Computed values

Within SevenNet-0 (machine-learned potential), Sc₄RuPd₃ [P4/mmm, no. 123] is found to have an E_form of -0.87 eV per atom. TiTa₅W₆ [Immm, no. 71] was studied in TM (remark: doubtful: it includes the strain energy of another functional's geometry), where its E_form equals -0.06 eV per atom. Ba₂TaO₄ [I4/mmm, no. 139] was studied in SevenNet-0 (machine-learned potential), where its E_form equals -2.83 eV per atom. Y₅S₆ [C2/m, no. 12] was studied in r²SCAN+SOC (remark: doubtful: it includes the strain energy of another functional's geometry), where its E_form equals -2.41 eV per atom. Within r2SCAN, Pb₆Te₃SeS₂ [Pmmm, no. 47] is found to have an E_form of -0.56 eV per atom. Within r²SCAN+D3(BJ), GaSnTe [R3̄m, no. 166] is found to have an E_form of -0.20 eV per atom. Within r2SCAN, SrMg₅Te₅Se [Cm, no. 8] is found to have an E_form of -1.19 eV per atom. Within r2SCAN, MnFe₅GeGa [Amm2, no. 38] (remark: doubtful: it includes the strain energy of another functional's geometry) is found to have an E_form of -0.03 eV per atom. Na2GeSe3 [P21/c] was studied in vdW-DF3-opt2 (remark: doubtful: it includes the strain energy of another functional's geometry), where its E_form equals -0.77 eV per atom. Within r2SCAN, MoSiC₂ [R3m, no. 160] is found to have an E_form of 0.21 eV per atom. Within r2SCAN, HfZr₂PtAuNiAl₃ [Imm2, no. 44] is found to have an E_form of -0.84 eV per atom. Within optPBE-vdW, Pt₂NiAg [P4/mmm, no. 123] (remark: doubtful: it includes the strain energy of another functional's geometry) is found to have an E_form of 0.00 eV per atom. Pb₂Sn₂SeTe₃ [R3̄m, no. 166] was studied in PET-OMat-S (machine-learned potential), where its E_form equals -0.38 eV per atom. spinel CdAl₂O₄ [Fd3̄m, no. 227] was studied in r2SCAN, where its E_form equals -2.74 eV per atom. Measurements on CdAl2O4 (Fd-3m) find a formation enthalpy of -1917 kJ/mol (298 K, Kubaschewski's thermochemical tables). Within HSE06, a freestanding sheet of ordered GeSe₀.₇₅Te₀.₂₅ [P2₁/m, no. 11] (1 ML) (remark: doubtful: it includes the strain energy of another functional's geometry) is found to have an E_form of -0.12 eV per atom. Within LDA, ZnHg₂S₃ [P1, no. 1] is found to have an E_form of -0.49 eV per atom. Within PET-OMat-S (machine-learned potential), Ca3Al2Ge4 [C2/m] is found to have an E_form of -0.49 eV per atom. Within PBEsol, MgCeSn₂ [I4̄2m, no. 121] is found to have an E_form of -0.50 eV per atom. Mn₃FePdNi₅ [Pmm2, no. 25] was studied in PBEsol, where its E_form equals 0.03 eV per atom. Within MACE-MPA-0 (machine-learned potential), AgAu3Hg4S4 [P-1] is found to have an E_form of -0.11 eV per atom. TlHgInCl6 [P312] was studied in SevenNet-l3i5 (machine-learned potential), where its E_form equals -0.97 eV per atom. Within HSE06, BaMg₂Au [Cmcm, no. 63] (remark: doubtful: it includes the strain energy of another functional's geometry) is found to have an E_form of -0.46 eV per atom. HfFe₄Ni [F4̄3m, no. 216] was studied in r2SCAN, where its E_form equals -0.05 eV per atom. Within r²SCAN+D3(BJ), orthorhombic HgO is found to have an E_form of -0.41 eV per atom. As measured, it has a formation enthalpy of -21.71 kcal/mol (montroydite, red form). CaRh₂Al₂ [P4/mbm, no. 127] was studied in PBEsol, where its E_form equals -0.78 eV per atom. Sc₂Pt₂Se₇ [Fd3̄m, no. 227] was studied in PET-OMat-S (machine-learned potential), where its E_form equals -0.85 eV per atom. Ca6SeS5 [C2/m] was studied in r2SCAN, where its E_form equals -2.43 eV per atom. YLu₂Sc₃Pd₆ [Immm, no. 71] was studied in PET-MAD-S 1.6 (machine-learned potential), where its E_form equals -0.92 eV per atom. Within LDA, Ti₃GaC [P4/mbm, no. 127] (remark: doubtful: it includes the strain energy of another functional's geometry) is found to have an E_form of -0.70 eV per atom. HfZr3Ti4As4 [Amm2] was studied in PET-OMAD-S (machine-learned potential), where its E_form equals -1.04 eV per atom. Y₃Au₃Ag₃In₂Ga [Imm2, no. 44] was studied in rev-vdW-DF2 (remark: doubtful: it includes the strain energy of another functional's geometry), where its E_form equals -0.56 eV per atom. Within PET-OMat-S (machine-learned potential), Pd₆ZnSi [I4/mmm, no. 139] is found to have an E_form of -0.41 eV per atom.